First-principles data

A neutral Cu monovacancy (V_{Cu}) in Cu₃La₂Si [P6₃/mmc] (36 atoms per supercell) was studied in DFT-r2SCAN, where its average outward movement of the atoms coordinating the defect site equals -0.008 Å and its largest displacement of a host atom equals 0.258 Å.

Within DFT-HSE06, a neutral In-on-Ga antisite (In_{Ga}) (next to 4 N) in ordered In₁.₅Ga₁.₅N₂As [Cm] (36 atoms per supercell) is found to have a density of electronic states g(E) within roughly 0.4 eV on either side of the Fermi level of 0.052 states/eV per atom.

Within DFT-r2SCAN, Mn substituting for Sn in rutile SnO2 [P42/mnm] (1 in 8) is found to have a cell parameter a of 4.718 Å, a lattice parameter c of 3.163 Å, an average bond length at the dopant site (6 nearest neighbors) of 1.939 Å and a lattice volume change on a per-atom basis of -2.922 %.

As substituting for Ge (4-fold site) in La2Au4GaGe3 [C222] (1 in 9) was studied in DFT-r2SCAN, where its density of electronic states g(E) within roughly 0.4 eV on either side of the Fermi level equals 0.343 states/eV per atom.

Within DFT-r2SCAN, LaRhAsO [P4/nmm] is found to have a cell parameter a of 4.112 Å and a lattice parameter c of 8.625 Å. Measurements on LaRhAsO (P4/nmm) find a = 4.123 Å.

Within GW (G0W0@HSE06), scheelite strontium tungstate [I4₁/a] is found to have a calculated band gap E_g of 7.12 eV.

Within DFT-HSE06, Zn substituting for Ag in MgAg2SnS4 [P-42m] (1 in 8) is found to have a ΔE_sub of -0.23 eV.

Within rev-vdW-DF2, Mo₂TaBC [Pmc2₁] (remark: doubtful: it includes the strain energy of another functional's geometry) is found to have a formation energy referenced to the P4/mbm phases of TaMo₂B₂ and TaMo₂C₂ of 46.67 meV/atom.

Within DFT-PBEsol, the ordered Hf₀.₇₅Zr₀.₂₅Fe (110) surface [P4/mmm] (8.8 Å thick film) (remark: doubtful) is found to have a density of electronic states g(E) within roughly 0.2 eV on either side of the Fermi level of 0.954 states/eV per atom.

Within DFT-PBEsol, ordered Ta₀.₅Nb₀.₅Mo [P4/mmm] is found to have a density of electronic states g(E) within roughly 0.4 eV on either side of the Fermi level of 0.689 states/eV per atom.

A neutral Se-on-S antisite (Se_{S}) (site 2 of 2) in ordered PbS₀.₇₅Se₀.₂₅ [R3̄m] (32-atom host supercell, chemical potentials taken from the elemental phases) was studied in MACE-MPA-0 (machine-learned potential), where its defect formation enthalpy ΔH_f equals -0.06 eV.

Within DFT-PBEsol, a slab cut parallel to the (101) plane of Ga₄Ta₂Sc (about 13 Å thick, orientation given in the ordered crystal's axes, with zinc in place of the outermost gallium) is found to have a calculated band gap E_g of 0.00 eV.

Hg substituting for Al (next to 10 Al) in LaMnAl11 [P-1] (1 in 22) was studied in DFT-HSE06, where its density of electronic states g(E) within roughly 0.4 eV on either side of the Fermi level equals 0.360 states/eV per atom.

Al₄NiCoIr₂ [P4/mmm] was studied in PBEsol+SOC, where its density of electronic states g(E) within roughly 0.4 eV on either side of the Fermi level equals 0.418 states/eV per atom, its maximum local spin moment equals 0.306 μ_B and its maximum on-site orbital magnetic moment (absolute value) equals 0.006 μ_B.

Within DFT-HSE06, Sc₂PBi [P6₃/mmc] is found to have a calculated band gap E_g of 0.00 eV.

Within HSEsol, substitutional Bi on the As site (Bi_{As}) in arsenic(III) telluride [P1̄] (1 out of 18) is found to have a calculated width of the largest electronic gap close to E_F of 0.482 eV and a calculated E_LUMO − E_HOMO of 0.482 eV. Experimentally, undoped As2Te3 (monoclinic, C2/m) has a band gap of 1.0 eV (0 K).